Calculated properties

Mo₄S₃ [R-3m]
functional: LDA
mean density of states in a window of roughly ±0.2 eV centred on EF: 0.630 states/eV per atom

BiSbTe₃, 2D sheet
functional: GLLB-SC
me*: 0.11 mₑ

t-ZrO₂
functional: GGA-PBEsol
remark: without LO-TO splitting
maximum zone-center phonon frequency (no LO-TO splitting): 641 cm^-1
experimental value: highest zone-centre phonon 648 cm⁻¹ (tetragonal, powder, Raman spectroscopy)

ZnSnN₂ [P3m1]
functional: GGA-PBE
mean atomic volume: 14 Å3/atom

ordered In₀.₇₅Al₀.₂₅Sb [Pmm2]
functional: PBE0
calculated direct gap Eg,dir: 1.463 eV

VWCO [R3m]
functional: PW91
remark: doubtful: it includes the strain energy of another functional's geometry
heat of formation: -0.7 eV/atom

NiCu₂ [I4/mmm]
functional: r²SCAN
remark: doubtful
mean density of states in a window of roughly ±0.2 eV centred on EF: 0.586 states/eV per atom

SbNbCl₈ [C2/m], at p = 1 GPa
functional: PBE+D3(BJ)
a-axis length: 10.79 Å
b: 5.059 Å
cell length c: 10.42 Å
ρ: 3.287 g cm⁻³
average nearest-neighbor distance ⟨dNN⟩: 2.409 Å
shortest bond length from Nb to its first coordination sphere: 2.289 Å